First-principles data

M'-yttrium tantalate
functional: HSE
ΔHf: -3.40 eV atom⁻¹
lab value: formation enthalpy = -2067 kJ/mol (M' monoclinic, powder, 298 K, oxide melt solution calorimetry with literature oxide enthalpies)

W-Mn-Ir compound WMnIr₂ (space group P4/mmm, tetragonal)
functional: r²SCAN
ΔHf: -0.38 eV atom⁻¹

rhenium carbide (Re₃C₂) (space group P6̄m2, hexagonal)
functional: r²SCAN
ΔHf: 0.01 eV atom⁻¹

AgBeAuO4 (space group P4/nmm)
functional: r²SCAN+rVV10
ΔHf: -0.94 eV atom⁻¹

Mg₄B₆O₁₃ (space group I4̄3m, cubic)
functional: HSE
ΔHf: -2.69 eV atom⁻¹

silver indium selenide (AgIn₃Se₅) (space group C222₁, orthorhombic)
functional: r²SCAN+rVV10
ΔHf: -0.52 eV atom⁻¹

barium zirconium oxide (Ba₃Zr₂O₆) (space group I4/mmm, tetragonal)
functional: r²SCAN
ΔHf: -3.17 eV atom⁻¹

LiGeIrO₄ (space group P4₁22, tetragonal)
functional: HSE
ΔHf: -1.50 eV atom⁻¹

manganese titanium tin oxide (Mn₂Ti₃SnO₁₂) (space group Cmmm, orthorhombic)
functional: r²SCAN+U
ΔHf: -2.56 eV atom⁻¹

CdCu₂SiTe₄ (space group Pc, monoclinic)
functional: r²SCAN
ΔHf: -0.22 eV atom⁻¹

cesium bismuth tantalum oxide (Cs₅BiTaO₃) (space group Cmc2₁, orthorhombic), spin polarisation off
functional: r²SCAN+rVV10
ΔHf: -1.61 eV atom⁻¹

ordered Sn₀.₇₅Ge₀.₂₅Se (space group Pm, monoclinic)
functional: r²SCAN+rVV10
ΔHf: -0.41 eV atom⁻¹

BaBi2Se4 (space group Imma)
functional: r²SCAN
ΔHf: -0.94 eV atom⁻¹

thiospinel Ir₂CuS₄ (space group Fd3̄m, cubic)
functional: r²SCAN+rVV10
ΔHf: -0.49 eV atom⁻¹

Y-Mn-Os compound Y₂MnOs₃ (space group P6₃/mmc, hexagonal)
functional: r²SCAN
ΔHf: -0.32 eV atom⁻¹

CsSc2PaS4 (space group P-6m2)
functional: r²SCAN
ΔHf: -1.91 eV atom⁻¹

Hf-Mn-Ir compound Hf₂MnIr (space group Amm2, orthorhombic)
functional: r²SCAN
ΔHf: -0.49 eV atom⁻¹

lanthanum ruthenium rhodium germanide (La₂RuRhGe₂) (space group P4̄m2, tetragonal)
functional: GGA-PBEsol
ΔHf: -0.81 eV atom⁻¹

Y2Sc2Zr3Ta4C8 (space group C2/m)
functional: r²SCAN
ΔHf: -0.70 eV atom⁻¹

Fe₄LaCaBa₂O₁₀ (space group Pmmm, orthorhombic)
functional: r²SCAN+U
ΔHf: -2.49 eV atom⁻¹

cubic Laves phase YCo2 (space group Fd-3m), no spin
functional: r²SCAN
ΔHf: 0.08 eV atom⁻¹

thorium ditelluride (space group Pnma, orthorhombic)
functional: r²SCAN+rVV10
ΔHf: -1.43 eV atom⁻¹

titanium molybdenum sulfide (Ti₂Mo₃S) (space group P4/nmm, tetragonal)
functional: rev-vdW-DF2
ΔHf: -0.54 eV atom⁻¹

CaCu16Be7SnSi7Te32 (space group P-42m)
functional: HSEsol
ΔHf: -0.28 eV atom⁻¹

Cu₃₁YCa₁₅SrO₆₄ (space group P1, triclinic)
functional: r²SCAN+U
ΔHf: -1.53 eV atom⁻¹

MoTaRbSe₂S₂ (space group Pmm2, orthorhombic)
functional: r²SCAN+rVV10
ΔHf: -1.17 eV atom⁻¹

Pd₆SrNa₂CsB₂ (space group P6/mmm, hexagonal)
functional: r²SCAN
ΔHf: -0.34 eV atom⁻¹

ordered In₀.₅Al₀.₅P (space group P4₁2₁2, tetragonal)
functional: r²SCAN+rVV10
ΔHf: -0.46 eV atom⁻¹

LaAu2Cd9 (space group I41/amd)
functional: r²SCAN
ΔHf: -0.29 eV atom⁻¹

Sn4SbTe2 (space group R3m)
functional: r²SCAN
ΔHf: -0.13 eV atom⁻¹

Ac₂C₂N (space group C2/m, monoclinic)
functional: r²SCAN
ΔHf: -0.63 eV atom⁻¹

thulium aluminum oxide (Tm₃AlO₆) (space group R3̄, rhombohedral)
functional: r²SCAN
ΔHf: -3.81 eV atom⁻¹